DFT results

Q: What does DFT-PBEsol give for half-Heusler IrMnSb (F-43m)?
A: The density is 11.18 g/cm³, the mean distance to the nearest neighbour is 2.611 Å, the lattice constant a is 6.030 Å and the mean distance from the Ir site to its 8 nearest neighbours is 2.611 Å.
Experiment gives IrMnSb (F-43m) a = 6.164 Å (powder).